Calculated properties

RuSb2 in Pnnm, on the lattice of FeSb2; hybrid DFT (HSE06); calculated direct band gap 0.920 eV; vs experiment: unstrained RuSb2 (orthorhombic marcasite-type, Pnnm): smallest direct gap = 0.79 eV (single crystal, along c, infrared reflectivity)